Computed values

When Cs₂PdHgCl₆(100) (No. 139) (7.4 Å thick film) is calculated with PET-OMAD-S+D3(BJ) (machine-learned potential), the surface energy γ is 0.34 J/m2.
When a Hg dopant on a Cd site (Hg_Cd) in ordered Cd₀.₅Zn₀.₅SiP₂ (No. 82) (1 in every 5 substituted) is calculated with PBEsol, the substitutional energy is 0.37 eV.
When ordered HfSb₀.₂₅As₀.₂₅P₀.₅(112̄0) (No. 187) (9.3 Å thick film) is calculated with HSE06, the calculated VBM–CBM gap is 0.00 eV.
When the (100) surface of Ca2IrPdZn (Imm2) (6.2 Å film) is calculated with optB88-vdW (remark: doubtful: it includes the strain energy of another functional's geometry), the surface energy γ is 1.44 J/m2.
We ran r²SCAN+D3(BJ) on a Cl dopant on a S site (Cl_S) (next to 3 Sn) in HfSn₃S₂Se₆ (No. 6) (1 in every 8 substituted) and found that its lattice parameter along the a axis is 6.588 Å, its unit-cell parameter b is 3.772 Å, its length of lattice vector c is 12.27 Å, its mean dopant–neighbour distance over the 3 closest atoms is 2.804 Å and its atomic volume change ΔΩ/Ω0 is -0.167 %.
When Mn₂GeBr₆ (No. 12) is calculated with rMS-RPBEl (remark: doubtful: differences from other cells or methods may come from unequal k-meshes, smearings or other settings), the electron band mass is 1.62 m₀.
We ran r²SCAN on a Co dopant on a Ta site (Co_Ta) in β-tantalum heminitride (1 in every 18 substituted) and found that its near-Fermi-level density of states (DOS, window half-width ≈ 0.4 eV) is 0.360 states/eV per atom, its electron spin polarization in an energy window around EF is -6.79 %, its total spin magnetic moment of the cell is 2.352 μB and its maximum local spin moment is 1.909 μB.
We ran PBEsol on Pb4TeSe3 (C2/m) and found that its E_form is -0.44 eV/atom.
We ran r²SCAN on a C dopant on a P site (C_P) (next to 1 Al and 3 Ga) in Ga₂Al₂NP₃ (No. 156) (doped with 8.33% carbon) and found that its lattice parameter along the a axis is 3.619 Å, its length of lattice vector c is 12.08 Å, its mean dopant–neighbour distance over the 4 closest atoms is 1.987 Å and its atomic volume change ΔΩ/Ω0 is -3.634 %.
Measurements on LiSH (Ama2) find a volume of 15.90 Å³/atom (diffraction). When LiSH (Ama2) is calculated with HSE06, the volume per atom is 15.7 A^3/atom.
When Hf2TiMo9 (Immm) is calculated with PBEsol, the E_form is -0.09 eV/atom.
We ran r²SCAN on Cr substituting for V in Cs2VF6 (Fm-3m) (1 in 4) and found that its total spin magnetic moment of the cell is 5 μB.
We ran v2-sregTM on a (001)-oriented film of YSc₂Te₄ (thickness t ≈ 13 Å (ordered-cell indices)) and found that its work function is 4.79 eV.
When Lu₂Au₂Sn (No. 136) is calculated with PBEsol (remark: without LO-TO splitting), the highest-frequency Γ mode without LO–TO splitting is 157 cm^-1.
We ran PBEsol on Cr2Fe5 (I4/mmm) and found that its E_form is 0.04 eV/atom.
When Sn substituting for Ti in a sheet of TiZrTaSe6 (1 in 4) is calculated with optPBE-vdW, the work function is 5.23 eV.
When a Cu dopant on an Ag site (Cu_Ag) (3-fold site) in Ag₄TeO₄S (No. 198) (1 in every 16 substituted) is calculated with MACE-MPA-0 (machine-learned potential), the substitutional energy is 0.19 eV.
We ran r²SCAN on a (001)-oriented film of Ni₃GeSi₂ (film thickness ca. 8 Å, Miller indices {101} in the underlying tetragonal lattice, Pt substitution at the outermost Ni positions) and found that its calculated VBM–CBM gap is 0.00 eV.
We ran LDA on PtPS(001) (No. 198) (8.7 Å thick film) and found that its work function is 5.41 eV.
We ran mTASK on RhPt₂Ga₂(0001) (No. 164) (10.4 Å thick film) (remark: doubtful) and found that its near-Fermi-level density of states (DOS, window half-width ≈ 0.2 eV) is 0.370 states/eV per atom.
We ran PBEsol on Zn₂Sn₂P₂BiSb (No. 1) and found that its E_form is -0.04 eV/atom.
We ran PBEsol on a neutral Ba monovacancy (V_Ba) in Ba₂Cu₄SnSb₃ (No. 115) (30-atom supercell) and found that its near-Fermi-level density of states (DOS, window half-width ≈ 0.4 eV) is 0.393 states/eV per atom.
We ran r²SCAN on Ca₃MnN₄ (No. 31) and found that its lattice parameter along the a axis is 7.447 Å, its unit-cell parameter b is 6.452 Å and its length of lattice vector c is 5.141 Å.
When a Se dopant on a S site (Se_S) (next to 3 Co and 1 S) in Co₃CuS₈ (No. 148) (1 in every 16 substituted) is calculated with HSE06, the substitutional energy is 0.10 eV.